Computed values

r2SCAN+rVV10 predicts that tetragonal HgPo (P4$_{2}$/mnm, tetragonal) has a net magnetic moment μ of 0.00 μB per atom. r2SCAN gives wurtz-stannite Ag$_{2}$CdGeS$_{4}$ a splitting between the lowest and next conduction bands at the conduction band minimum of 1.23 eV, a minimum splitting between the top two valence bands near the VBM of 0.01 eV, a lowest hole effective mass in any crystal direction of 0.41 m0, a hole effective mass in the heaviest direction of 2.26 m0, a depth of the highest opposite-spin valence state below the valence band maximum of 0.00 eV and a splitting between the top two valence bands at the VBM of 0.05 eV. r2SCAN+rVV10 predicts that PH7ClF3 (P1) has a cell volume per atom of 10.8 Å^3/atom. r2SCAN gives tetragonal cadmium gold aluminum sulfide Cd$_{2}$AuAlS$_{4}$ (I$\bar{4}$2m, tetragonal) a net magnetic moment μ of 0.00 μB per atom. r2SCAN gives tetragonal barium molybdenum oxide Ba$_{2}$MoO$_{5}$ (P4mm, tetragonal) an ε(0) of 16.7. r2SCAN gives trigonal Ta-Mo-Ga-Sn compound Ta$_{8}$MoGa$_{2}$Sn (P$\bar{3}$m1, trigonal) a calculated bandgap of 0.00 eV. r2SCAN+U gives triclinic cesium copper vanadium oxide Cs$_{12}$Cu$_{5}$V$_{6}$O$_{24}$ (P$\bar{1}$, triclinic) a rigidity modulus of 9 GPa and an elastic modulus of 23 GPa. r2SCAN gives γ-Zn3(PO4)2 (P21/c) (temperature: 300) a lattice contribution to the c-axis thermal conductivity at room temperature from Boltzmann transport theory at the r2SCAN level of 1.68 W/mK. r2SCAN+rVV10 predicts that trigonal W-Mo compound W$_{5}$Mo (P$\bar{3}$m1, trigonal) has a net magnetic moment μ of 0.00 μB per atom. r2SCAN+U predicts that orthorhombic MgO$_{4}$SiV (Imma, orthorhombic) has a maximum local magnetic moment of 2.13 μB, a magnetic polarization J of 0.00 T and a lowest energy among non-FM spin configurations, referenced to FM of -234 meV per magnetic atom. G₀W₀@r2SCAN predicts that rhombohedral BFO$_{4}$S (R3, rhombohedral) (gap: G0W0) has a calculated E$_{g}$^dir (G0W0, no excitonic effects) of 11.40 eV. r2SCANh predicts that Ge2Nb4O11S (Pc) has a cell volume per atom of 13.4 Å^3/atom. TASK predicts that rhombohedral Mg$_{3}$N$_{3}$OTa (R3m, rhombohedral) has a calculated offset of the lowest direct gap above the band gap from the TASK meta-GGA of 0.02 eV. r2SCAN+rVV10 predicts that Tl2ReTcS4 (R-3) has a formation energy of -0.61 eV/atom. r2SCAN, static, by perturbation theory gives monoclinic AgBCdS$_{3}$ (Cc, monoclinic) a powder-averaged static SHG coefficient of 28.69 pm/V and a maximum co-polarised NLO coefficient d in the static limit of 55.00 pm/V. r2SCAN gives trigonal ClCs$_{2}$H$_{2}$O$_{6}$P$_{2}$Sc (P$\bar{3}$m1, trigonal) a cell volume per atom of 18.5 Å^3/atom. r2SCAN+U predicts that monoclinic Co$_{2}$K$_{2}$O$_{12}$S$_{3}$ (P2$_{1}$, monoclinic) has a formation energy of -1.77 eV/atom. r2SCAN+DMFT at 600 K gives orthorhombic vanadium oxide V$_{6}$O$_{13}$ (Fmmm, orthorhombic) a relative change in ρ at one-tenth of the assumed scattering rate of 26 % and a κ$_{el}$ (DMFT, PM phase, T = 600 K) of 2.9 W/mK. In experiments on CN2Sr (R-3m), the volume is 17.12 Å³/atom (293 K, diffraction). HSEsol gives orthorhombic CN$_{2}$Sr (Pnnm, orthorhombic) a cell volume per atom of 15.9 Å^3/atom. As measured, CuO (C2/c) has an ordered moment of 0.64 μB (for Cu). r2SCAN+U gives tetragonal copper oxide CuO (P4$_{2}$/mmc, tetragonal) a maximum local magnetic moment of 0.64 μB, a magnetic polarization J of 0.00 T and a lowest energy among non-FM spin configurations, referenced to FM of -25 meV per magnetic atom. In experiments on KI (Fm-3m), the formation enthalpy is -78.88 kcal/mol (298 K). r2SCAN+rVV10 predicts that KI (P63/mmc) has a formation energy of -1.60 eV/atom. r2SCAN gives TiFe4Co4ZnGa2 (I-4m2) a formation energy of -0.15 eV/atom. r2SCAN+rVV10 gives tetragonal As$_{4}$CdIn$_{2}$Si (I$\bar{4}$2m, tetragonal) a cell volume per atom of 25.9 Å^3/atom. r2SCAN gives orthorhombic Sr-Al compound SrAl$_{3}$(100) surface (Cmcm, orthorhombic) a work function Φ of 3.30 eV. r2SCAN gives tetragonal barium gadolinium oxide Ba$_{2}$Gd$_{2}$O$_{5}$ (P4mm, tetragonal) a ρ of 6.52 g/cm^3, a formation energy with respect to competing phases of 105 meV atom⁻¹ and a crystal binding energy relative to isolated atoms of 6.14 eV/atom. r2SCAN gives monoclinic AlCN$_{3}$P$_{2}$ (P2$_{1}$/m, monoclinic) a formation energy of -0.60 eV/atom. r2SCAN gives tetragonal potassium copper sulfide KCu$_{4}$S$_{3}$(101) surface (P4/mmm, tetragonal) a γ$_{surf}$ of 0.36 J/m2. r2SCAN+rVV10 predicts that tetragonal thallium copper sulfide TlCuS (P4/nmm, tetragonal) has a ρ of 8.11 g/cm^3, a formation energy with respect to competing phases of 19 meV atom⁻¹ and a crystal binding energy relative to isolated atoms of 3.52 eV/atom. r2SCAN gives hexagonal tungsten nitride W$_{2}$N (P6$_{3}$/mmc, hexagonal) a cell volume per atom of 12.1 Å^3/atom. AMSET without the carriers' screening of phonons (r2SCAN's bands fitted to HSE06's, with spin-orbit coupling) gives monoclinic AgAsCuP$_{3}$ (P2$_{1}$/c, monoclinic) (temperature: 600, bands: hse06, carriers: electrons, doping: 19) an n-type Seebeck coefficient S (10¹⁹ cm⁻³, 600 K, AMSET) of -314 μV K⁻¹, a (S²σ)_max (n-type, T = 600 K, AMSET) of 43.0 μW/(cm K²), an AMSET-calculated best-axis power factor (PF) at 600 K, maximized over electron concentration of 51.8 μW/(cm K²), a best-to-worst-axis S²σ ratio at 600 K from AMSET, at the electron concentration that maximizes the best-axis S²σ of 1.8 and a ZT at optimal n-type doping (T = 600 K, assumed κ$_{L}$) of 1.62. As measured, La2(SeO3)3 (Pnma) has a formation enthalpy of -2852.2 kJ/mol (298 K). r2SCAN predicts that La2(SeO3)3 (Cc) has a formation energy of -2.03 eV/atom. r2SCAN+rVV10 gives trigonal BHgS (P$\bar{3}$m1, trigonal) a rigidity modulus of 27 GPa and an elastic modulus of 69 GPa.